Calculated properties

1. La2CuAl (P4/mmm): PET-OMAD-S (machine-learned potential) (remark: doubtful: it relaxed to a cell whose proportions differ from the given one's by over 8%) shear modulus (Hill average) 15.75 GPa, Young's modulus (Hill average) 43.25 GPa, elastic constant C11 59.96 GPa, elastic constant C12 50.74 GPa, elastic constant C13 55.64 GPa, elastic constant C33 81.63 GPa
2. Bi2ScFeO6 (R3): PET-OMat-S (machine-learned potential) shear modulus (Hill average) 48.19 GPa, Young's modulus (Hill average) 125.1 GPa, elastic constant C11 206.1 GPa, elastic constant C12 105.0 GPa, elastic constant C13 50.78 GPa, elastic constant C33 141.1 GPa
3. B6N5P (Cm): SevenNet-l3i5 (machine-learned potential) shear modulus (Hill average) 196.8 GPa, Young's modulus (Hill average) 486.7 GPa, Poisson's ratio (Hill average) 0.237, Vickers hardness (empirical estimate) 29.72 GPa, longitudinal speed of sound in a polycrystal 12.88 km/s, transverse speed of sound in a polycrystal 7.567 km/s
4. γ-Si3N4: CHGNet 0.3.0 (machine-learned potential) shear modulus (Hill average) 143.3 GPa, Young's modulus (Hill average) 359.7 GPa, energy relative to the P63/m structure 152.1 meV/atom, Poisson's ratio (Hill average) 0.255, Vickers hardness (empirical estimate) 21.64 GPa, longitudinal speed of sound in a polycrystal 10.50 km/s [experiment: shear modulus = 148 GPa (γ, spinel, nanoindentation), Young's modulus = 583.8 GPa (cubic spinel (gamma), ceramic, Brillouin scattering), Poisson's ratio = 0.28 (γ, 298 K), Vickers hardness = 35 GPa (γ, spinel), longitudinal speed of sound = 12.55 km/s (cubic spinel (gamma), ceramic, Brillouin scattering)]